Calculated properties

* tetragonal RbBiHf$_{2}$O$_{6}$ (P4mm): HSEsol calculated bandgap 4.77 eV
* orthorhombic Ni$_{3}$O$_{4}$ (Cmmm): hybrid DFT (HSE06) max. atomic moment 1.69 Bohr magnetons, μ$_{0M}$ 0.00 T, energy of the lowest non-ferromagnetic order relative to the ferromagnetic state -94 meV per magnetic atom
* orthorhombic FeCl$_{2}$ (C222$_{1}$): DFT (PBE) calculated bandgap 0.18 eV
* tetragonal LaOs$_{2}$Al$_{2}$ (I4/mmm): DFT (r2SCAN) magnetic moment 0.00 μB per atom
* monoclinic Ti$_{4}$Co$_{2}$AgIn$_{4}$ (P2/m): DFT (r2SCAN) calculated bandgap 0.00 eV
* orthorhombic MgH(BH$_{4}$) (P2$_{1}$2$_{1}$2$_{1}$): DFT (r2SCAN) ΔH$_{f}$ -0.23 eV/atom
* monoclinic BiO$_{2}$ (C2/c): hybrid DFT (HSE06) calculated direct gap E$_{g}$^dir 1.72 eV; vs experimental value: band gap = 2.0 eV (powder)
* cubic PdIn (Pm-3m): DFT (r2SCAN) calculated bandgap 0.00 eV; vs experimental value: band gap = 0 eV (B2, a metal, no gap)
* orthorhombic KAgLa$_{2}$S$_{4}$ (Cmcm): r2SCAN+D3 magnetic moment 0.00 μB per atom
* KFeAs2 (Cm): DFT (r2SCAN) magnetic moment 0.00 μB per atom
* NaNbO2 (P63/mmc): DFT (r2SCAN) B$_{0}$ 163 GPa
* cubic Ru$_{2}$CrGe (Fm-3m), treated as non-magnetic: DFT (r2SCAN) calculated bandgap 0.00 eV